* CoSbS (P213), (001) surface, 11.5 Å film: r²SCAN calculated minimum direct band gap 0.401 eV; vs lab value: bulk CoSbS (Pbca): band gap = 0.69 eV (polycrystal, Arrhenius slope of the intrinsic resistivity above 700 K)
* Al2CS (#160): HSE06@PBE calculated minimum direct band gap 2.768 eV
* CdSnCl4 (#12), nanosheet, 2 layers: HSE06@PBE calculated minimum direct band gap 4.237 eV
* GaAlN2 (#115), (100) facet, 4.7 Å film: PBE0@PBE calculated minimum direct band gap 3.509 eV
* CsNa2BO3, (100) surface slab, about 9 Å thick, with Se for the outermost O: RPBE calculated minimum direct band gap 1.863 eV
* Cd4HgSSe4 (R3m), (11-20) surface, 4.3 Å film: GGA-PBE calculated minimum direct band gap 1.909 eV
* trigonal Li2ZrF6, (10-10) facet, 4.3 Å film: GGA-PBEsol calculated minimum direct band gap 6.848 eV
* Cd3ZnSe4 (#8), (010) facet, 6.3 Å film: PBEsol+D3(BJ) calculated minimum direct band gap 2.071 eV
* In3Ga2As3Sb2 (#160), (11-20) facet, 6.6 Å film: SCAN calculated minimum direct band gap 0.801 eV
* Ga2Al3As5 (#160), (11-20) facet, 4.1 Å film: GGA-PBEsol calculated minimum direct band gap 1.972 eV
* Bi2Sb2Se3Te3 (#12), (010) facet, 8.4 Å film: DFT-LDA calculated minimum direct band gap 0.651 eV
* rock-salt NaBr (Fm-3m): GGA-PBE calculated minimum direct band gap 4.253 eV; vs lab value: band gap = 7.5 eV (NaCl structure)
* matlockite-type BaFI (P4/nmm), (100) surface, 4.6 Å film: PBE+D3(BJ) calculated minimum direct band gap 4.104 eV
* KF (Fm-3m), (001) surface, 5.4 Å film: PBE0@PBE calculated minimum direct band gap 7.663 eV; vs lab value: bulk KF (Fm-3m): band gap = 11.0 eV
* monoclinic HfO2 (P21/c), (010) surface, 10.4 Å film: DFT-LDA calculated minimum direct band gap 1.879 eV; vs lab value: bulk HfO2 (monoclinic, P21/c): smallest direct gap = 5.61 eV (powder, 300 K, diffuse reflectance)
* Mo2S3Te (Cm), sheet, 1 layer: r²SCAN+D3(BJ) calculated minimum direct band gap 1.595 eV
* WMoS4 (C2/m), sheet, 2 layers: HSE06@PBE calculated minimum direct band gap 2.166 eV; vs lab value: bulk WMoS4 (alloy, P63/mmc): smallest direct gap = 1.92 eV (80 K, reflectance)
* Ba2PtH6 (#64), (110) facet, 8.2 Å film: HSE calculated minimum direct band gap 3.017 eV
* 3C-SiC (#216): DFT-LDA calculated minimum direct band gap 4.503 eV; vs lab value: smallest direct gap = 6.0 eV (3C, 298 K)
* Sc2AlN3 (P-3m1), (10-10) surface, 10.8 Å film: DFT-LDA calculated minimum direct band gap 0.975 eV
* antifluorite Na2S (Fm-3m), (111) surface, 11.3 Å film: r²SCAN calculated minimum direct band gap 2.973 eV
* ilmenite-type MgGeO3 (#148), (11-20) facet, 9.9 Å film: PBE0@PBE calculated minimum direct band gap 5.132 eV; vs lab value: bulk MgGeO3 (Pbca): optical gap = 5.68 eV (polycrystal, 295 K, diffuse reflectance)
* Li4NCl (#166), (11-20) facet, 7.2 Å film: revPBE calculated minimum direct band gap 1.594 eV
* KO3Cl, (010) film, about 11 Å thick: PBEsol+D3(BJ) calculated minimum direct band gap 5.125 eV
* LiSiNO (Pca21), (100) surface, 5.2 Å film: HSE06@PBE calculated minimum direct band gap 4.745 eV
* Al2PAs (R3m), (11-20) surface, 5.9 Å film: HSE06@PBE calculated minimum direct band gap 0.964 eV
* PtS, (101) surface slab, about 9 Å thick, with Se for the outermost S: HSE06@PBE calculated minimum direct band gap 0.995 eV
* SnPtS4 (#10): HSE06@PBE calculated minimum direct band gap 1.696 eV
* Ga5AlAs6 (#8): HSE06@PBE calculated minimum direct band gap 1.057 eV
* stishovite (SiO2) (P42/mnm): r²SCAN calculated minimum direct band gap 5.749 eV; vs lab value: optical gap = 8.75 eV (single crystal, 290 K, optical absorption threshold)
* BiSbTe3 (#10), nanosheet, 1 layer: HSE calculated minimum direct band gap 1.360 eV
* tetragonal LaNbO4: vdW-DF2 calculated minimum direct band gap 3.898 eV; vs lab value: LaNbO4 (monoclinic fergusonite, C2/c): band gap = 4.35 eV (powder, UV-vis diffuse reflectance)